Computed values

r²SCAN predicts that Ag2InBS4 (I-4) has a first-order pressure coefficient of the electronic gap of 44.3 meV/GPa, a theoretical volumetric deformation potential of the energy gap of -3.29 eV, a theoretical derivative of the smallest direct gap with respect to ln V of -3.32 eV and a bulk modulus of 74.2 GPa.
r²SCAN gives CaBi2ScO6 (R3) a first-order pressure coefficient of the electronic gap of 16.5 meV/GPa, a theoretical volumetric deformation potential of the energy gap of -1.80 eV, a theoretical derivative of the smallest direct gap with respect to ln V of -0.26 eV, a d ln μ/d ln V of the magnetic moment μ of 0.15 and a bulk modulus of 109 GPa.
r2SCAN+rVV10 predicts that CoC6O2N6H8 (C2/m) has a first-order pressure coefficient of the electronic gap of -22.2 meV/GPa, a theoretical volumetric deformation potential of the energy gap of 0.48 eV, a theoretical derivative of the smallest direct gap with respect to ln V of 0.45 eV, a d ln μ/d ln V of the magnetic moment μ of -0.03 and a bulk modulus of 21.6 GPa.
r2SCAN+rVV10 gives H5As3O10 (P-1) a first-order pressure coefficient of the electronic gap of 41.5 meV/GPa, a theoretical volumetric deformation potential of the energy gap of -1.16 eV, a theoretical derivative of the smallest direct gap with respect to ln V of -1.13 eV and a bulk modulus of 28.0 GPa.
r2SCAN+rVV10 gives Sr3LaSb3 (Cc) a first-order pressure coefficient of the electronic gap of -27.6 meV/GPa, a theoretical volumetric deformation potential of the energy gap of 1.13 eV, a theoretical derivative of the smallest direct gap with respect to ln V of 1.50 eV and a bulk modulus of 40.9 GPa.
r2SCAN+rVV10 gives Pb2PdBr6 (P2_1/c) a first-order pressure coefficient of the electronic gap of -34.0 meV/GPa, a theoretical volumetric deformation potential of the energy gap of 0.93 eV, a theoretical derivative of the smallest direct gap with respect to ln V of 0.95 eV and a bulk modulus of 27.4 GPa.
r2SCAN+U predicts that Na4Mn2O5 (Fddd) has a first-order pressure coefficient of the electronic gap of 24.0 meV/GPa, a theoretical volumetric deformation potential of the energy gap of -2.05 eV, a theoretical derivative of the smallest direct gap with respect to ln V of -2.06 eV, a d ln μ/d ln V of the magnetic moment μ of 0.22 and a bulk modulus of 85.3 GPa.
r2SCAN+rVV10 predicts that C6H5N2NaO6 (C2) has a first-order pressure coefficient of the electronic gap of -73.8 meV/GPa, a theoretical volumetric deformation potential of the energy gap of 1.63 eV, a theoretical derivative of the smallest direct gap with respect to ln V of 1.35 eV and a bulk modulus of 22.0 GPa.
r2SCAN+rVV10 gives C14H10Br2CuN4 (P2_1/c) a first-order pressure coefficient of the electronic gap of -21.6 meV/GPa, a theoretical volumetric deformation potential of the energy gap of 0.30 eV, a theoretical derivative of the smallest direct gap with respect to ln V of 0.21 eV and a bulk modulus of 14.1 GPa.
r²SCAN gives CuPS3 (C2/m) a first-order pressure coefficient of the electronic gap of -20.1 meV/GPa, a theoretical volumetric deformation potential of the energy gap of 0.35 eV, a theoretical derivative of the smallest direct gap with respect to ln V of -0.07 eV and a bulk modulus of 17.4 GPa.
r2SCAN+rVV10 gives BaAg2ZrS4 (I222) a first-order pressure coefficient of the electronic gap of -107 meV/GPa, a theoretical volumetric deformation potential of the energy gap of 4.44 eV, a theoretical derivative of the smallest direct gap with respect to ln V of 3.09 eV and a bulk modulus of 41.5 GPa.
r²SCAN gives MgRhAsO6 (P-31c) a first-order pressure coefficient of the electronic gap of -2.6 meV/GPa, a theoretical volumetric deformation potential of the energy gap of 0.35 eV, a theoretical derivative of the smallest direct gap with respect to ln V of 0.76 eV, a d ln μ/d ln V of the magnetic moment μ of 0.43 and a bulk modulus of 131 GPa.
r²SCAN predicts that SrSn(AsO4)2 (C2/m) has a first-order pressure coefficient of the electronic gap of 61.8 meV/GPa, a theoretical volumetric deformation potential of the energy gap of -3.25 eV, a theoretical derivative of the smallest direct gap with respect to ln V of -2.88 eV and a bulk modulus of 52.5 GPa.
r²SCAN gives Gd3NCl6 (P-1) a first-order pressure coefficient of the electronic gap of 17.4 meV/GPa, a theoretical volumetric deformation potential of the energy gap of -0.58 eV, a theoretical derivative of the smallest direct gap with respect to ln V of -0.62 eV, a d ln μ/d ln V of the magnetic moment μ of 0.01 and a bulk modulus of 33.6 GPa.
r²SCAN gives K2Hg2(SO3)Cl4 (P2_1/m) a first-order pressure coefficient of the electronic gap of -44.5 meV/GPa, a theoretical volumetric deformation potential of the energy gap of 0.97 eV, a theoretical derivative of the smallest direct gap with respect to ln V of 0.77 eV and a bulk modulus of 21.9 GPa.
r2SCAN+U+rVV10 gives TiOBr (Pmmn) a first-order pressure coefficient of the electronic gap of -12.4 meV/GPa, a theoretical volumetric deformation potential of the energy gap of 0.38 eV, a theoretical derivative of the smallest direct gap with respect to ln V of 0.23 eV, a d ln μ/d ln V of the magnetic moment μ of 0.08 and a bulk modulus of 31.0 GPa. Experiment gives it a bulk modulus of 33.7 GPa (orthorhombic layered oxyhalide, ambient-pressure phase, 300 K, synchrotron x-ray powder diffraction).
r²SCAN gives SrPdP2O7 (Imma) a first-order pressure coefficient of the electronic gap of -35.5 meV/GPa, a theoretical volumetric deformation potential of the energy gap of 2.33 eV, a theoretical derivative of the smallest direct gap with respect to ln V of 2.29 eV and a bulk modulus of 65.6 GPa.
r²SCAN gives normal spinel Mg2TiO4 (Fd-3m) a first-order pressure coefficient of the electronic gap of 14.8 meV/GPa, a theoretical volumetric deformation potential of the energy gap of -2.48 eV, a theoretical derivative of the smallest direct gap with respect to ln V of -3.05 eV and a bulk modulus of 167 GPa. Experimentally, it has a bulk modulus of 152 GPa (cubic inverse spinel, ultrasonic measurements).
r²SCAN predicts that NaSrCoH6 (F-43m) has a first-order pressure coefficient of the electronic gap of 11.3 meV/GPa, a theoretical volumetric deformation potential of the energy gap of -0.48 eV, a theoretical derivative of the smallest direct gap with respect to ln V of -0.50 eV and a bulk modulus of 42.4 GPa.
r2SCAN+rVV10 predicts that C7H7LiO4 (P2_1/c) has a first-order pressure coefficient of the electronic gap of -121 meV/GPa, a theoretical volumetric deformation potential of the energy gap of 1.82 eV, a theoretical derivative of the smallest direct gap with respect to ln V of 1.84 eV and a bulk modulus of 15.0 GPa.
r2SCAN+rVV10 predicts that C12H8O2 (P2_1/c) has a first-order pressure coefficient of the electronic gap of -145 meV/GPa, a theoretical volumetric deformation potential of the energy gap of 2.09 eV, a theoretical derivative of the smallest direct gap with respect to ln V of 2.16 eV and a bulk modulus of 14.4 GPa.
r2SCAN+rVV10 predicts that Co(C10H8N2)(C2O4) (C2) has a first-order pressure coefficient of the electronic gap of -11.1 meV/GPa, a theoretical volumetric deformation potential of the energy gap of 0.22 eV, a theoretical derivative of the smallest direct gap with respect to ln V of 0.34 eV, a d ln μ/d ln V of the magnetic moment μ of -0.03 and a bulk modulus of 20.0 GPa.
r²SCAN predicts that NbSbO4 (Pnna) has a first-order pressure coefficient of the electronic gap of 2.0 meV/GPa, a theoretical volumetric deformation potential of the energy gap of -0.17 eV, a theoretical derivative of the smallest direct gap with respect to ln V of 1.10 eV and a bulk modulus of 86.1 GPa.
r2SCAN+rVV10 predicts that Sb2S3 (P21/c) has a first-order pressure coefficient of the electronic gap of -227 meV/GPa, a theoretical volumetric deformation potential of the energy gap of 3.59 eV, a theoretical derivative of the smallest direct gap with respect to ln V of 4.24 eV and a bulk modulus of 15.8 GPa. In the lab, Sb2S3 (Pnma) shows a pressure slope of the gap of -70 meV/GPa and a bulk modulus of 26.9 GPa.